Computed values

* antifluorite lithium telluride: PBE0@PBE computed E_g^dir 4.713 eV
* LiI (lithium iodide) (P6_3mc), under +1.5% shear between [11-20] and [0001]: HSE06@PBE computed E_g^dir 5.295 eV; vs experimental value: LiI (P63mc): optical gap = 6.12 eV (film, exciton spectrum)
* cooperite (platinum monosulfide), uniaxial strain ε = -1.5% along [001]: GW (G₀W₀@PBE) computed E_g^dir 1.237 eV; vs experimental value: unstrained PtS (P42/mmc): band gap = 0.64 eV (thermal gap)
* GeSiC2 (P-4m2): GW (G₀W₀@PBE) computed E_g^dir 2.583 eV
* In2GaN3 (Immm): vdW-DF-cx computed E_g^dir 0.398 eV
* rock-salt rubidium chloride, under 1 GPa: GW (G₀W₀@LDA) computed E_g^dir 7.979 eV; vs experimental value: RbCl (rocksalt, Fm-3m) at ambient pressure: band gap = 8.2 eV (80 K, direct, Γ15(3/2)-Γ1 interband threshold, optical absorption)
* B3 beryllium telluride: HSE computed E_g^dir 4.478 eV; vs experimental value: smallest direct gap = 4.1 eV (298 K)
* β-magnesium silicide, uniaxial strain ε = -1.5% along [001]: LAK computed E_g^dir 2.779 eV; vs experimental value: unstrained Mg2Si (Fm-3m): smallest direct gap = 2.17 eV (roughly, at 77 K, by reflectivity)
* CuAu-ordered GaAlN2 (P-4m2), +2.4% biaxial strain in the (001) plane, other dimensions held: GGA-PBEsol computed E_g^dir 2.482 eV
* GaAl2As3 (I-4m2): HSE06@PBE computed E_g^dir 2.007 eV
* ZnO (F-43m): GGA-PBEsol computed E_g^dir 0.617 eV; vs experimental value: band gap = 3.27 eV (zinc blende)
* RbLuS2 (R-3m): r²SCAN computed E_g^dir 3.447 eV
* α-quartz silicon dioxide (P3_221): r2SCANh computed E_g^dir 7.689 eV; vs experimental value: SiO2 (P42/mnm): optical gap = 8.75 eV (single crystal, 290 K, optical absorption threshold)
* Ga3P2Sb (I-4m2): HSE computed E_g^dir 1.278 eV; vs experimental value: Ga3P2Sb (alloy, F-43m): band gap = 1.7 eV (film, spectroscopic ellipsometry)
* rock-salt barium telluride, uniaxial strain ε = -0.75% along [110]: HSEsol computed E_g^dir 2.565 eV
* Li3As (lithium arsenide) (P6_3/mmc), +3% [0001] uniaxial strain, lateral dimensions fixed: mBJ computed E_g^dir 2.344 eV
* rock-salt calcium sulphide (Fm-3m), uniaxial strain ε = +1% along [001]: GW (G₀W₀@PBE) computed E_g^dir 4.992 eV; vs experimental value: unstrained CaS (NaCl structure, Fm-3m): smallest direct gap = 5.34 eV (2 K, at X)
* LiAsO3 (lithium metaarsenate) (R-3c): GGA-PBE computed E_g^dir 2.466 eV
* SrMg2Bi2 (P-3m1), on the lattice of CaMg2Bi2: r²SCAN computed E_g^dir 1.302 eV
* ScCuS2 (P3m1), uniaxial strain ε = -0.8% along [0001]: GLLB-SC computed E_g^dir 2.859 eV; vs experimental value: unstrained ScCuS2 (P3m1): smallest direct gap = 2.3 eV (optical absorption)
* beta-BaCu2S2: r2SCAN+rVV10 computed E_g^dir 0.716 eV; vs experimental value: BaCu2S2 (α, Pnma): band gap = 2.3 eV
* OsAl2 (I4/mmm), (110) in-plane biaxial strain of -1%: GGA-PBEsol computed E_g^dir 1.271 eV
* antifluorite potassium selenide: GGA-PBEsol computed E_g^dir 2.257 eV
* SnSi3 (P-4m2): optB88-vdW computed E_g^dir 0.559 eV